| compound | space group | case | method | remark | result | experimental value |
|---|---|---|---|---|---|---|
| wurtzite aluminum nitride | P63mc | (10-10) facet, 16.2 Å film | PBE | doubtful: it includes the strain energy of another functional's geometry | surface energy γ 2.2 J m⁻² | - |
| Cs3HF2 | Immm | - | PBEsol | - | lowest zone-center optical phonon frequency (negative if imaginary) 41.22 cm^-1 | - |
| strontium gallium tantalate | I4/m | chlorine atom occupying an oxygen lattice site (6-fold site), 1 in 24 | r2SCAN | - | maximum local spin moment 0.320 μ_B | - |
| ordered Mg0.2Zn0.8O | C2/m | - | LDA | - | computed widest DOS gap near the Fermi level E_F 1.304 eV; computed E_LUMO − E_HOMO 1.304 eV | Mg0.2Zn0.8O (wurtzite, P63mc): band gap 3.58 eV (film, 300 K, UV-Vis transmittance and reflectance) |
| Au2AgSn intermetallic | P-6m2 | arsenic atom occupying a tin lattice site, 1 in 8 | PBE | - | electronic DOS in a window of about ±0.4 eV centered on the Fermi energy 0.434 states/eV per atom | - |
| Re2WO9 (rhenium tungsten oxide) | P-3m1 | - | LDA | - | formation energy -2.1 eV/atom | - |
| ZrGeSi4O12 | C222 | - | PBEsol | - | average distance from Ge to its 4 nearest neighbors 1.741 angstrom | - |
| epsilon-SnAg3 | - | (001) facet, 15.8 Å film | optB88-vdW | - | surface energy γ 0.8 J m⁻² | - |
| LaRh2B2C | I4/mmm | Ba substituting for La, 1 in 5 | PBEsol | - | lattice parameter along the a axis 3.862 angstrom; c 10.31 angstrom; average distance from the dopant site to its 4 nearest neighbors 2.827 angstrom; relative change in mean atomic volume 1.065 % | - |
| cesium-I | - | - | LDA | - | mean atomic volume 96 A^3/atom | volume 111.66 Å³/atom (78 K, diffraction) |
| zirconium silicon sulfide | Cmme | phosphorus atom occupying a sulfur lattice site, under +1.6% of biaxial strain in the (110) plane, 1 in 8 | PBEsol | - | substitutional energy 1.0 eV | - |
| In5N2P3 | R3m | (11-20) facet, 5.8 Å film | PBEsol | - | electron affinity χ 4.5 eV | - |
| AgTlTe | Pnma | (010) surface, 7.3 Å film | r2SCAN | - | E_vac − E_VBM 4.7 eV | - |
| γ-cuprous iodide | - | (110) facet, 14.7 Å film | PBEsol | - | surface energy γ 0.2 J m⁻² | - |
| Hg2TeO4 | P2/c | - | PBEsol | - | electron band mass 0.20 m₀ | - |
| gamma-triphosphorus pentanitride | - | (100) facet, 5.2 Å film | r2SCAN | - | surface energy γ 2.9 J m⁻² | - |
| A-type lutetium(III) oxide | - | (0001) facet, 11.4 Å film | MACE-MPA-0+D3(BJ) (machine-learned potential) | - | surface energy γ 1.1 J m⁻² | - |
| Sr2CaF6 (strontium calcium fluoride) | P-3m1 | (11-20) facet, 5.9 Å film | PBEsol | doubtful: it includes the strain energy of another functional's geometry | surface energy γ 0.6 J m⁻² | - |
| ordered Sn0.5Ge0.5O2 | Cmmm | (010) facet, 13.1 Å film | LDA | doubtful: it includes the strain energy of another functional's geometry | surface energy γ 1.4 J m⁻² | - |
| TiNbO4 (titanium niobium oxide) | Cmmm | (100) facet, 9.9 Å film | r2SCAN | - | electronic DOS in a window of about ±0.2 eV centered on the Fermi energy 0.374 states/eV per atom | - |
| Al5PAs3Sb | Imm2 | (010) facet, 8.2 Å film | HSEsol | - | electron affinity χ 4.1 eV | - |
| Cd2ZnS3 (cadmium zinc sulfide) | P3m1 | arsenic atom occupying a sulfur lattice site (next to 4 Cd), 1 in 12 | r2SCAN | doubtful: the moment doesn't fit the electron count, so bands are partly filled on this k-mesh | net magnetic moment of the simulation cell (spin only) 0.775 μ_B; maximum local spin moment 0.232 μ_B | - |
| distrontium cuprate | Immm | (001) facet, 18.8 Å film | PBE | doubtful: it includes the strain energy of another functional's geometry | surface energy γ 0.5 J m⁻² | - |
| ordered W0.5Mo0.5Te2 | C2/m | - | rev-vdW-DF2 | - | mean atomic volume 25 A^3/atom | - |
| cubic BaTiO3 | Pm-3m | - | PBEsol | - | mean atomic volume 13 A^3/atom | volume 13.14 Å³/atom (298 K, diffraction) |
| HfZrSe2Te2 | P3m1 | - | PBE | - | electronic DOS in a window of about ±0.4 eV centered on the Fermi energy 0.197 states/eV per atom | - |
| ordered Zn0.25Cd0.75Te | P-43m | - | PBEsol | - | formation energy -0.2 eV/atom | - |
| beta-Zn2BaAs2 | I4/mmm | neutral antisite arsenic on the zinc sublattice, 25-atom cell, from the pure elements | r2SCAN | doubtful: it includes the strain energy of another functional's geometry | formation enthalpy 2.7 eV | - |
| Ir2NiSi6 (iridium nickel silicide) | I4/mmm | (100) facet, 7.9 Å film | r2SCAN | - | WF 5.0 eV | - |
| beta-silicon nitride | - | (0001) facet, 5.9 Å film | PBE | - | electron affinity χ 3.9 eV | Si3N4 (amorphous): electron affinity 2.1 eV |
| CaAgGaSb2 (calcium silver gallium antimonide) | P3m1 | - | PBEsol | - | electronic DOS in a window of about ±0.2 eV centered on the Fermi energy 0.285 states/eV per atom | - |
| GeAlAsSe | P4/mmm | neutral antisite arsenic on the selenium sublattice, 32-atom cell | PBE | - | electronic DOS in a window of about ±0.4 eV centered on the Fermi energy 0.248 states/eV per atom | - |